hcp tin
functional: SevenNet-0 (machine-learned potential)
volume: 28.0 Å³/atom
experiment: Sn (I41/amd): volume = 27.05 Å³/atom (diffraction)

PtGeSeTe (space group P4/mmm)
functional: r2SCAN
volume: 21.3 Å³/atom